Calculated properties

Within DD-RSH-CAM with spin-orbit coupling, Li2Sr3CaY2Mg10N12 (P3m1) is found to have a calculated smallest vertical gap relative to the band gap Eg, both from DD-RSH-CAM of 0.00 eV.
PdCO3 (Pnma) was studied in r²SCAN+rVV10, where its magnetization M equals 0.00 μ_B/atom.
Within HSE06+D3, Ca2In(OH)S3 (R-3m) is found to have a calculated minimum direct energy gap of 3.21 eV, a calculated band-gap energy (incl. SOC) of 3.05 eV, a ρ_calc of 3.50 g cm⁻³ and a decomposition energy (negative if stable) of 45 meV per atom.
Ta3V4Sn3C5 (R3m) was studied in DFT-r2SCAN, where its ρ_calc equals 9.67 g cm⁻³, its decomposition energy (negative if stable) equals 116 meV per atom, its cohesive energy equals 6.45 eV atom⁻¹ and its total DOS at the Fermi energy equals 0.43 per eV per atom.
a Hf3Tl2C2(0001) slab (R-3m) was studied in DFT-r2SCAN, where its surface energy equals 0.50 J/m^2.
Mg3HgSn4As8 (P-4) was studied in r²SCANh, where its calculated band-gap energy (incl. SOC) equals 0.84 eV, its ρ_calc equals 5.06 g cm⁻³ and its decomposition energy (negative if stable) equals 1 meV per atom.
Within DFT-r2SCAN, Ag3Al2O4 (P-3m1) is found to have a decomposition energy (negative if stable) of 15 meV per atom and a total DOS at the Fermi energy of 0.13 per eV per atom.
a NbAs(001) slab (Pmmn) was studied in DFT-r2SCAN, where its surface energy equals 0.98 J/m^2.
Experimentally, InP (F-43m) has a formation enthalpy of -70.2 kJ/mol (298 K, tin solution calorimetry). Within DFT-HSE06, zincblende InP (F-43m) is found to have a ΔHf of -0.34 eV atom⁻¹.
Within DFT-r2SCAN, KMoO3F (P2_1/m) is found to have a calculated minimum direct energy gap of 3.63 eV.
Within r²SCAN+D4, V6MoSe14 (R3) is found to have a maximum on-site magnetic moment of 1.03 μ_B, a magnetization of 0.00 T and an energy change from FM to the most stable non-FM ordering of -1 meV per magnetic atom.
As measured, TiO2 (rutile, P42/mnm) has a mean surface energy of 2.2 J/m² (surface enthalpy). a TiO2(001) slab (Cmcm) was studied in DFT-r2SCAN, where its surface energy equals 0.56 J/m^2.